Calculated properties

formula & symmetry & system & theory & remark & result & measured \\
\hline
FeCo₂Pt₆Ni₃ & No. 12 & - & r2SCAN meta-GGA & doubtful: the differences between the cells may be largely numerical noise or rounding & highest zone-centre vibration of the computed cell 242.1 cm⁻¹ & - \\
Hf3TiCN3 & Pm-3m & - & SevenNet-l3i5 (machine-learned potential) & - & formation energy -1.57 eV/atom & - \\
Hg₃GeSe₄ & No. 5 & - & HSE06+D3(BJ) & - & bulk modulus 21 GPa & - \\
Fr₂Ag₃Cl₅ & No. 12 & - & r2SCAN+SOC & - & mean electron effective mass 0.38 m_e & - \\
Mo₄AlGeC₂ & No. 187 & - & PET-MAD-S 1.6 (machine-learned potential) & - & elastic constant C44 122.0 GPa; Poisson's ratio (Hill average) 0.255; longitudinal speed of sound in a polycrystal 6.211 km/s; transverse speed of sound in a polycrystal 3.562 km/s; elastic Debye temperature 496.3 K & - \\
Rb₂Cu₂HfS₄ & No. 21 & uniaxially strained by -1.5% along [001] & r2SCAN+SOC & - & energy relative to the unstrained cell 1.217 meV/atom; uniaxial stress, positive in tension -1.076 GPa & - \\
ZrTi₂AgN & No. 123 & uniaxially strained by +1% along [110] & HSE06 hybrid DFT & - & density of states within about 0.2 eV of the Fermi level 0.456 states/eV per atom; energy relative to the unstrained cell 1.141 meV/atom; uniaxial stress, positive in tension 2.582 GPa & - \\
V₅Ni & No. 65 & at 6 GPa & HSE06 hybrid DFT & without LO-TO splitting & highest zone-center phonon frequency 323 cm-1 & - \\
FeNi5 & Cmmm & - & HSE06 hybrid DFT & - & volume 11.1 Å³/atom & - \\
Fr2MnI2Cl4 & I4/mmm & +1% biaxial strain in the (001) plane & r2SCAN meta-GGA & - & largest spin moment on one atom 3.521 μB; energy relative to the unstrained cell -12.14 meV/atom; mean in-plane stress, positive in tension -0.063 GPa & - \\
Li₂CdGeSe₄ & No. 121 & - & MGGAC & - & calculated smallest direct gap 2.207 eV & Li2CdGeSe4 (Pna21): band gap 2.5 eV (powder, diffuse reflectance) \\
Mo₃Ir & No. 10 & - & r2SCAN meta-GGA & - & mean distance from the Ir site to its 14 nearest neighbours 2.880 Å & - \\